Simulation summary

one-third collapsed orthorhombic SrNi2P2(116) surface, no spin | DFT (r2SCAN) | vacuum work function: 3.48 eV
Mg2VO4 [No. 139] | DFT (r2SCAN) | volume: 10.6 A^3/atom
2H-tungsten diselenide | Boltzmann equation in r2SCAN+rVV10 | Wigner coherence term as a fraction of the total lattice thermal conductivity at room temperature (r2SCAN, Boltzmann transport): 0.08 % | ratio of maximum to minimum directional lattice thermal conductivity at room temperature from the Boltzmann transport equation with the r2SCAN functional: 21.11 | r2SCAN BTE phonon thermal conductivity κph in the direction of poorest heat conduction at room temperature: 2.72 W/mK | average frequency-normalised phonon linewidth at room temperature (Boltzmann transport, r2SCAN): 0.21 % | average κ_lat (r2SCAN+vdW, 300 K): 39.2 W/mK; vs measured: thermal conductivity 40 W/(m K) (in the basal plane, 295 K, time-domain thermoreflectance)
TiW7(10-10) surface [No. 166] | r2SCAN+rVV10 | E_surf: 4.02 J/m^2